Calculated properties

CuGaSSe [Cc] by r2SCAN+rVV10 -> mean atomic volume 19.9 A^3/atom
Ag2In2GeS6 [Cc] by r2SCAN+rVV10 -> bulk modulus 40 GPa
Ge2LaNi2 [I4/mmm] by r2SCAN -> ρ 7.70 g/cm3, decomposition energy (negative if stable) -26 meV/atom, cohesive energy per atom 4.89 eV atom⁻¹, electronic DOS g(E_F) 0.80 per eV per atom
lithium ditungstate (Li2W2O7) [P-1] by HSE06 (remark: without LO-TO splitting) -> highest phonon wavenumber at q = 0 (without LO–TO splitting) 1010 cm⁻¹ [experimental value: highest zone-centre phonon = 966 cm⁻¹ (powder, Raman spectroscopy)]